Computed values

NiAs-type TiSe, under biaxial strain of +2% in the (11-20) plane, other dimensions fixed; PBEsol; mean density of states in a window of roughly ±0.2 eV centred on EF 0.569 states/eV per atom; E_strained − E_unstrained 12.55 meV/atom; mean in-plane stress (negative in compression) 5.829 GPa
Cs2HSeI [P21/m]; HISS; calculated Eg 4.5 eV
MgCdSSe [Pmc21]; SCAN+rVV10; formation energy from the elements -1.1 eV/atom
Ti3InZn2 [P4/mmm]; r2SCAN; mean density of states in a window of roughly ±0.2 eV centred on EF 1.007 states/eV per atom; Drude ħω_p (rms average over x, y and z) 3.775 eV; Drude plasma frequency for light polarized in the basal plane 4.032 eV; Drude plasma energy ħω_p along the c axis 3.198 eV; orientation-averaged ρλ product 11.36 10⁻¹⁶ Ω m²; resistivity–mean free path product in the basal plane 9.265 10⁻¹⁶ Ω m²
tetrataenite (NiFe), +0.5% equibiaxial strain in (110); HSE03 (remark: without LO-TO splitting); highest Γ-point phonon frequency 248 cm^-1
Ta2CrIr [P4/mmm]; SevenNet-0 (machine-learned potential); lowest optical phonon frequency at Γ (imaginary shown as negative) 44.57 cm^-1
BaZnO2 [P3121], uniaxially strained by -2% along [1-100]; PET-MAD-S 1.6 (machine-learned potential); E_strained − E_unstrained 1.617 meV/atom; σ_uniaxial (tensile > 0) -1.613 GPa
CoMnO3 [R3]; PBEsol (remark: without LO-TO splitting); highest Γ-point phonon frequency 630 cm^-1
VMoO5 [P4/n]; r²SCAN+D3(BJ); calculated Eg 0.7 eV [measured: band gap 1.6 eV (photoacoustic spectroscopy)]
Ag2WS4 [I-42m], uniaxially strained by +3% along [100]; rVV10; calculated Eg 1.2 eV
Na2SiN2 [C2/m]; r2SCAN (remark: doubtful); mean electronic dielectric constant ε∞ 4.137; long-wavelength index of refraction (isotropic average) 2.034
In2SbAsS6 [Pmn21]; PBEsol; lowest optical phonon frequency at Γ (imaginary shown as negative) 14.22 cm^-1